* Cr1 Sn3 (I4/mmm): DFT (PBEsol) (remark: without LO-TO splitting) ω_max(Γ) 133 cm⁻¹
* La4 O10 Pb1 Sn1 (P2/m), +3% uniaxial strain along [010]: B3LYP calculated band-gap energy 2.91 eV
* C10H6Ga2F4N4 (C2/m): r2SCAN+D3(BJ) (remark: doubtful) directional harmonic mean hole mass ⟨1/m_h*⟩⁻¹ 5.133 mₑ
* C14H14Cl2ZnN2O (P-1), on the lattice of C14H14Cl2HgN2O: DFT (LDA) (remark: doubtful) directional harmonic mean hole mass ⟨1/m_h*⟩⁻¹ 2.342 mₑ
* B4 Co1 Cr4 Ni1 (Pmmm), -1% biaxial strain in the (100) plane: PBEsol+DMFT max. long-lived d moment (PM state) 0.225 Bohr magnetons, largest unscreened (instantaneous) d-shell local moment 1.929 Bohr magnetons, mass enhancement m*/m 1.297
* Ag1 F1 Ra1 S1 (P4/nmm), +3% uniaxial strain along [001]: hybrid DFT (HSE06) mean strain normal to the load axis -0.943 %
* C3 Hf1 Si1 Ti3 (R3m), +1% uniaxial strain along [0001], other dimensions held: SOGGA average DOS within approximately ±0.2 eV of the Fermi level 0.309 states/eV per atom
* BaCaAsBr (R-3m): SevenNet-0 (machine-learned potential) compression modulus 27 GPa
* β-FeB (Pnma): hybrid DFT (HSE06) total magnetic moment per atom 1.45 Bohr magnetons per atom [experiment: saturation moment per atom 0.549 μB (powder, magnetometry)]
* As2 Ga2 P1 Sb1 (Imm2): DFT (PBEsol) E_f 0.01 eV/atom
* As4 S3 Te3 (Cm): rev-vdW-DF2 E_f -0.08 eV/atom
* Fe1 O4 Sb1 (I4_1md): PBEsol+DMFT calculated band-gap energy 1.52 eV